Calculated properties

crystal, space group, experimental value, functional, result
Cd2ZnSe3, Imm2, "Cd2ZnSe3 (alloy, P63mc): thermal conductivity 2.449 W/(m K) (295 K, photopyroelectric diffusivity and effusivity)", Boltzmann equation in the hybrid HSE06, "coherence fraction κ_C/κ_L at 300 K (HSE06, BTE) 1.46 %; max/min LTC anisotropy at 300 K (DFT-HSE06 + BTE) 1.07; smallest principal value of the HSE06 BTE lattice thermal conductivity tensor at 300 K 6.39 W/mK; average fractional linewidth Γ/ω at T = 300 K from the HSE06 phonon BTE 2.01 %; Tr(κ_ph)/3 at 300 K at the HSE06 level 6.6 W/mK"
MnGaAl3, "Imma, no. 74", -, r²SCAN, ΔE_f -0.08 eV/atom
HfSeS(001) surface, "P2_1/m, no. 11", -, r2SCAN+rVV10, E_vac − E_VBM 6.16 eV
KLiS, "P6_3/mmc, no. 194", -, r²SCAN, "lattice thermal conductivity along the a axis at 300 K from the Boltzmann transport equation with r2SCAN 4.41 W/mK; BTE-calculated b-direction phonon thermal conductivity κ_ph at 300 K in r2SCAN 4.41 W/mK; κ_ph ∥ c (300 K, BTE, r2SCAN) 2.75 W/mK; mean free path above which phonons carry half of the heat at 300 K (Boltzmann transport, r²SCAN) 11.2 nm; mean κ_lat at 300 K with no phonon–isotope scattering (r2SCAN phonon BTE) 3.95 W/mK; four-phonon scattering rate of heat-carrying phonons normalized to their total rate at 300 K (Boltzmann equation, r2SCAN functional) 21.1 %"
GaAs3O6, Cmc21, -, r2SCANh, ε_inf 3.41; frequency of the lowest Γ-point optical mode 29 cm⁻¹; maximum phonon frequency ω_max at Γ (with NAC) 883 cm⁻¹
TiMo6Ru, "P4/mmm, no. 123", -, r²SCAN, volumetric mass density 9.71 g/cm^3; decomposition energy ΔE_d (compound minus competing phases) 233 meV atom⁻¹; cohesive energy (E_coh) 5.57 eV/atom; density of states at the Fermi level 0.81 per eV per atom
Zr3Zn3C, "Fd-3m, no. 227", -, "r2SCAN, with independent particles", film extinction coefficient at 365 nm 2.30; refractive index n of the film at 365 nm 2.76
MnCo, Pm-3m, -, "r2SCAN+rVV10, with independent particles", film extinction coefficient at 365 nm 3.72; refractive index n of the film at 365 nm 3.02